First-principles data

crystal, space group, observed, method, volume [Å³ per atom]
monoclinic IrGa, #12, IrGa (Pm-3m): volume 13.55 Å³/atom (diffraction), r²SCAN, 14
LaSc2, C2/m, -, r²SCAN, 29